Task: estimate the DFT-PBE result for Ir.
Answer: atomic volume 14.5 Å3/atom
Measurements on it find a volume of 14.15 Å³/atom (diffraction).

Task: estimate the DFT-PBEsol result for TaV [#65] (1 + 1 superlattice).
Answer: atomic volume 15.6 Å3/atom

Q: What does DFT-PBEsol give for CaLaBi [#35] (2 + 2 superlattice)?
A: The atomic volume is 32.6 Å3/atom.

Task: estimate the DFT-PBE result for Hf3Zr3C2N2 [#146] (1 + 1 superlattice).
Answer: atomic volume 14.8 Å3/atom